1. C40 chromium disilicide, (0001)-plane biaxial strain: -0.75%: r²SCAN volume per atom 11 Å3/atom; vs measured: unstrained CrSi2 (P6422): volume 12.02 Å³/atom (diffraction)
2. HfSTe (R3̄m, rhombohedral), at 8 gigapascals: rev-vdW-DF2 D(E) averaged from about 0.2 eV below to about 0.2 eV above EF 0.311 states/eV per atom
3. MoNiCl₆ (R3̄, rhombohedral): PBEsol+SOC D(E) averaged from about 0.2 eV below to about 0.2 eV above EF 0.482 states/eV per atom, largest local magnetic moment (spin contribution) 1.293 Bohr magnetons, maximum absolute local orbital moment 0.113 Bohr magnetons
4. cubic strontium hafnium oxide (Pm3̄m, cubic), Pmmm prior to relaxation: HSE06@PBE theoretical Eg (direct) 5.865 eV; vs measured: SrHfO3 (Pnma): band gap 6.1 eV (film, spectroscopic ellipsometry)
5. TiMoInC (P63mc): HSE03 volume per atom 15 Å3/atom
6. trirutile VTa₂O₆, (001)-plane biaxial strain: +3%: HSE (remark: not the ground state) theoretical band gap 1.2 eV
7. Ga₆NP₄As (P3m1, trigonal): GGA-PBEsol (remark: without LO-TO splitting) ω_max(Γ) 563 cm^-1
8. chromium ditelluride (CrTe₂) (C2/m, monoclinic), at the lattice parameters of VTe₂: rev-vdW-DF2 magnetic moment 0.8 μB/atom; vs measured: unstrained CrTe2 (P-3m1): saturation moment per atom 0.7 μB (magnetisation)
9. Sn₂AgAuPd (P3m1, trigonal): SCAN+rVV10 E_form -0.1 eV per atom
10. CaSiCl₆ (R3̄, rhombohedral): PET-MAD-S 1.6 (machine-learned potential) GH 17.28 GPa, Hill-averaged Young's modulus 43.10 GPa, second-order elastic constant C11 48.85 GPa, second-order elastic constant C12 10.60 GPa, second-order elastic constant C13 20.36 GPa, second-order elastic constant C33 59.06 GPa
11. C₈H₈O₂Te₂ (P1̄, triclinic), at 3 gigapascals: optB88-vdW D(E) averaged from about 0.4 eV below to about 0.4 eV above EF 0.091 states/eV per atom
12. SnAgSr (P6̄m2, hexagonal): GGA-PBEsol D(E) averaged from about 0.2 eV below to about 0.2 eV above EF 0.271 states/eV per atom